r2SCAN meta-GGA predicts that PtAg7 in Fm-3m has a modulus of rigidity of 39 GPa and a Young's modulus of 105 GPa. r2SCAN meta-GGA predicts that Ca2ZrO4(101) in Pbam, #55 has a ΔE_ads of undissociated H2 at the r²SCAN level of -0.14 eV. r2SCAN meta-GGA predicts that Co16Al15B in P2/c, #13 has a largest atomic magnetic moment of 0.73 μB, a volume magnetization μ0M of 0.00 T and a magnitude of the spin polarization at the Fermi level of 0.00 %. r2SCAN+D4 predicts that chromium tritelluride in P-1, #2 has a volume per atom of 29 Å³ per atom. HSE06 hybrid DFT predicts that Tl2SrTe2 in P-3m1, #164 has a calculated minimum direct energy gap of 1.92 eV and a calculated band gap including spin-orbit coupling of 1.14 eV. r2SCAN meta-GGA gives Sr5Y2Pd17 in Cmm2, #35 a mass density of 8.64 g/cm^3, a formation energy with respect to competing phases of 58 meV per atom, a cohesive energy per atom of 4.28 eV atom⁻¹ and a Fermi-level density of states of 0.50 per eV per atom. r2SCAN+rVV10 predicts that AgPt2SeS2 in C2/m, #12 has a volume per atom of 19 Å³ per atom. r2SCAN meta-GGA gives UWC2 in Pnma, #62 a mass density of 14.58 g/cm^3, a formation energy with respect to competing phases of -161 meV per atom, a cohesive energy per atom of 7.54 eV atom⁻¹ and a Fermi-level density of states of 0.56 per eV per atom. r2SCAN+rVV10 predicts that Mo3Sb4Te3 in Im-3m, #229 has a mass density of 8.56 g/cm^3, a formation energy with respect to competing phases of 55 meV per atom, a cohesive energy per atom of 3.80 eV atom⁻¹ and a Fermi-level density of states of 0.49 per eV per atom. r2SCAN meta-GGA gives Ca2Ag3AuZr2O8 in P2 a bulk modulus K of 110 GPa. r2SCAN meta-GGA predicts that Y2MgCu2(111) in P4/mbm, #127 has a work function of 3.3 eV. r2SCAN meta-GGA predicts that the (100) surface of sulvanite-type Cu3VTe4 in P-43m has a surface energy per unit area of 0.4 J m-2. r2SCAN meta-GGA predicts that HfTa2C2(012) in Fddd, #70 has a surface energy per unit area of 2.5 J m-2. r2SCAN+rVV10 predicts that P20S3 in Pc, #7 has a volume per atom of 21 Å³ per atom. r2SCAN+U+rVV10 predicts that TaMo2O8 in Cm has a mass density of 5.30 g/cm^3 and a formation energy with respect to competing phases of 63 meV per atom. r2SCAN meta-GGA gives La3AlC in Imma, #74 a volume per atom of 28 Å³ per atom. r2SCAN+rVV10 predicts that InAlBi2(102) in I-42d, #122 has a surface energy per unit area of 0.5 J m-2. an estimate of Ce³⁺'s light (PBEsol ΔSCF and a learned potential's force constants) gives Ca2Lu3GaSi2O12 in I41/acd, #142 an estimated Ce³⁺ Stokes shift of 0.29 eV and an estimated FWHM of each of the two Ce³⁺ emission bands at 300 K of 224 meV. r2SCAN meta-GGA gives Ba3ZnO in I4/mcm, #140 a magnetic moment of 0.0 μB per atom. r2SCAN meta-GGA gives La2AlRhO6(211) in P21/c, #14 a surface energy per unit area of 1.5 J m-2. r2SCAN+rVV10 gives SnSi7 in P63mc, #186 an E_form of 0.1 eV atom⁻¹. r2SCAN meta-GGA predicts that In8ZrRu(BO3)10 in P1, #1 has a volume per atom of 10 Å³ per atom. r2SCAN+D4 gives AlMo3Si2ON8H3 in Cm, #8 a volume per atom of 10 Å³ per atom. a search for hops corrected in HSE06 (with a learned potential, which alone relaxed some or all structures) gives orthorhombic perovskite cadmium titanate in Pnma, #62 (ion: Cd, by: vacancy, directions: 1) a Cd vacancy migration barrier along the lowest-energy path (HSE06) of 2.19 eV.